Calculated properties

We ran LDA on neutral Sn on the Te site (SnTe) (next to 3 Pb and 3 Sn) in trigonal SnCdPbTe₃ in P3m1 (24-atom simulation cell) and found that its density of states within about 0.4 eV of the Fermi level is 0.331 states/eV per atom.
When Ni3Fe in I4/mmm is calculated with GGA-PBEsol, the density of states within about 0.4 eV of the Fermi level is 0.972 states/eV per atom, the spin polarisation near the Fermi level is -53.01 % and the largest spin moment on one atom is 2.752 μB. Experiment gives Ni3Fe (Pm-3m) an ordered moment of 2.75 μB (for Fe, neutron diffraction).
We ran GGA-PBE on a neutral O vacancy (VO) (site 2 of 3) in orthorhombic Nb₃TaO₈ in Cmmm (24-atom simulation cell) and found that its density of states within about 0.4 eV of the Fermi level is 0.278 states/eV per atom.
We ran GGA-PBEsol on a neutral Ti vacancy (VTi) in orthorhombic TiZrSi₂ in Pmc2₁ (32-atom simulation cell) and found that its density of states within about 0.4 eV of the Fermi level is 0.442 states/eV per atom.
We ran r²SCAN on cubic Si₄Ge₃C in P-43m and found that its density of states within about 0.4 eV of the Fermi level is 0.053 states/eV per atom and its energy of mixing from SiGe and SiC in the F-43m structure is 285.0 meV/atom.
We ran TPSS on orthorhombic RuMo₂W₃ in Amm2 and found that its density of states within about 0.4 eV of the Fermi level is 0.861 states/eV per atom.
When a neutral N vacancy (VN) (next to 4 Hf and 2 Ti) in tetragonal TiHfN₂ in P4/mmm (32-atom simulation cell) is calculated with GGA-PBE, the density of states within about 0.4 eV of the Fermi level is 0.428 states/eV per atom.
We ran GGA-PBE on trigonal Ga₄CaBaP₄ in P-3m1 and found that its density of states within about 0.4 eV of the Fermi level is 0.058 states/eV per atom.
When neutral In on the Sb site (InSb) in trigonal AlInNSb in P3m1 (36-atom simulation cell) is calculated with GGA-PBEsol, the density of states within about 0.4 eV of the Fermi level is 0.227 states/eV per atom.
When Cl substituting for Te (site 1 of 2) in ScTe in P63/mmc (6.25% Cl) is calculated with r²SCAN, the density of states within about 0.4 eV of the Fermi level is 0.650 states/eV per atom.
We ran LAK on the neutral Sn self-interstitial (Snᵢ) in hexagonal SnCdPt₂ in P-6m2 (32-atom simulation cell) and found that its density of states within about 0.4 eV of the Fermi level is 0.337 states/eV per atom.
We ran optB88-vdW on trigonal SnSi₂Ge₃ in P3m1 and found that its density of states within about 0.4 eV of the Fermi level is 0.093 states/eV per atom.
When In incorporated on the Mo sublattice (InMo) in trigonal MoWC₂ in P-3m1 (25% In-doped) is calculated with r²SCAN, the density of states within about 0.4 eV of the Fermi level is 0.285 states/eV per atom.
When Hf3Zr4C2N5 in I4mm is calculated with GGA-PBE, the density of states within about 0.4 eV of the Fermi level is 0.260 states/eV per atom.
We ran GGA-PBE on W incorporated on the Zr sublattice (WZr) in trigonal ZrHf₂C₃ in P-3m1 (substitution level 1/4) and found that its density of states within about 0.4 eV of the Fermi level is 0.200 states/eV per atom.
When Cl substituting for S in MoVS2Te2 in P-6m2 (25% Cl) is calculated with LDA, the density of states within about 0.4 eV of the Fermi level is 0.679 states/eV per atom, the spin polarisation near the Fermi level is -10.55 %, the net spin moment of the cell is 2.12 μB and the largest spin moment on one atom is 0.885 μB.
We ran GGA-PBE on a neutral Au vacancy (VAu) in L12 AuPd₃ (32-atom simulation cell) (remark: doubtful) and found that its density of states within about 0.4 eV of the Fermi level is 1.218 states/eV per atom.
When cubic InSb₇ in Im-3m is calculated with r²SCAN, the density of states within about 0.4 eV of the Fermi level is 0.561 states/eV per atom.
We ran r²SCAN on Nb2Ti2CN3 in I4/mmm and found that its density of states within about 0.4 eV of the Fermi level is 0.400 states/eV per atom and its energy of mixing from NbTiN2 and NbTiC2 in the P4/mmm structure is -14.01 meV/atom.
We ran LAK on trigonal NbTaC in P3m1 and found that its density of states within about 0.4 eV of the Fermi level is 0.272 states/eV per atom.
When a neutral Ru vacancy (VRu) in tetragonal Al₂RhRu in P4/mmm (32-atom simulation cell) is calculated with revTPSS, the density of states within about 0.4 eV of the Fermi level is 0.367 states/eV per atom.
When tetragonal IrCaSi₃ in I4mm is calculated with optB88-vdW, the density of states within about 0.4 eV of the Fermi level is 0.367 states/eV per atom.
When a neutral Sr vacancy (VSr) in tetragonal NbTiSr₂O₆ in I4/m (30-atom simulation cell) is calculated with GGA-PBE (remark: doubtful: the average over energy may be far from the value at the Fermi level itself, and can even change the other way), the density of states within about 0.4 eV of the Fermi level is 0.137 states/eV per atom.
When Si substituting for Ge (10-fold site) in MoGe2 in Pnma (6.25% Si) is calculated with LDA, the density of states within about 0.4 eV of the Fermi level is 0.140 states/eV per atom.